Compound & Space group & Case & measured & Functional & Remark & Result \\
\hline
RbKAgTiOF5 & Imm2 & - & - & DFT-r2SCAN & doubtful & harmonic average of the effective mass of holes over crystal directions 1.586 m_e \\
MgP2O6 & P-31m & - & - & DFT (LDA) & - & volume per atom 9 A^3/atom \\
Sn$_{7}$GeAs$_{8}$Se$_{8}$ & P2 & at a pressure of 1 GPa & - & HSE06+D3(BJ) & - & calculated E$_{g}$ (direct) 2.030 eV \\
Cd3MgSeTe3 & Pmm2 & - & - & GLLB-SC & - & calculated band-gap energy 1.8 eV \\
Hf2SnGeO8 & C222 & - & - & DFT-HSE06 & - & calculated band-gap energy 4.8 eV \\
CsAcTeSe & R3m & uniaxial [11-20] strain of -0.5% & - & DFT-PBEsol & without LO-TO splitting & highest phonon wavenumber at q = 0 (without LO–TO splitting) 131 1/cm \\
HfZrMoAu & F-43m & - & - & DFT-r2SCAN & - & mean density of states in a window of roughly ±0.2 eV centred on E$_{F}$ 0.765 states/eV per atom; average v$_{F}$ 4.176 10⁵ m/s; orientationally averaged unscreened plasma frequency 4.887 eV; (ρλ)_avg over directions 9.877 10⁻¹⁶ Ω m² \\
body-centered cubic niobium & - & under biaxial strain of -1% in the (001) plane & unstrained Nb (Im-3m): volume = 18.56 Å³/atom (diffraction) & DFT-r2SCAN & - & volume per atom 18 A^3/atom \\
Fe$_{5}$Ir & C2/m & - & - & MACE-MPA-0 (machine-learned potential) & - & lowest zone-centre optic mode frequency (negative when imaginary) 125.1 1/cm \\
CsAu2F3 & Immm & - & - & vdW-DF3-opt2 & - & formation energy per atom -1.1 eV atom⁻¹ \\
rhombohedral barium titanate & - & - & static permittivity = 500 (trigonal perovskite, 173 to 203 K, approximate, below 100 MHz) & r2SCAN+D3(BJ)-ATM & - & total (electronic + ionic) dielectric constant 43 \\
RuCoAl & Cmcm & - & - & DFT-PBEsol & - & lowest zone-centre optic mode frequency (negative when imaginary) -29.30 1/cm \\
CaZr2Ni2 & I4/mmm & - & - & DFT-PBEsol & without LO-TO splitting & highest phonon wavenumber at q = 0 (without LO–TO splitting) 257 1/cm \\
reidite-type hafnium silicate & - & - & HfSiO4 (I41/amd): volume = 10.73 Å³/atom (diffraction) & PET-OMat-S (machine-learned potential) & - & volume per atom 10 A^3/atom \\
gamma''-NbNi3 & I4/mmm & - & volume = 12.14 Å³/atom (diffraction) & vdW-DF-cx & - & volume per atom 12 A^3/atom \\
GeIn$_{2}$Te$_{4}$ & R-3m & - & - & TASK & - & mean density of states in a window of roughly ±0.2 eV centred on E$_{F}$ 0.140 states/eV per atom \\
GeSiS4 & I-4 & - & - & DFT-PBEsol & doubtful & harmonic average of the effective mass of holes over crystal directions 1.103 m_e \\
WRu$_{3}$Al$_{2}$ & P4/mmm & +2% biaxial strain in (100), no Poisson relaxation & - & DFT-PBEsol & - & lowest zone-centre optic mode frequency (negative when imaginary) 100.6 1/cm \\
Pt$_{2}$NiAl & P4/mmm & - & - & DFT-HSE06 & - & calculated band-gap energy 0.0 eV \\
Zn$_{2}$TeSe & P-4m2 & - & - & SOGGA & - & ΔE$_{mix}$ vs. F-43m ZnTe and F-43m ZnSe 22.75 meV/atom \\
AuNCO & P21/m & - & - & HSE06+D3 & - & calculated band-gap energy 3.8 eV \\
Al3BP3Sb & Amm2 & - & - & AM05 & doubtful: it includes the strain energy of another functional's geometry & formation energy per atom -0.2 eV atom⁻¹ \\
white phosphorus & P-1 & at a pressure of 1 GPa & P (fibrous red phosphorus, P-1) at ambient pressure: band gap = 1.9 eV & HSE06+D3(BJ) & - & calculated E$_{g}$ (direct) 3.037 eV \\
Lu$_{2}$Hf$_{2}$O$_{5}$Se$_{2}$ & I4/mmm & using the La$_{2}$Hf$_{2}$O$_{5}$Se$_{2}$ cell parameters & - & DD-RSH-CAM & - & calculated band-gap energy 3.9 eV \\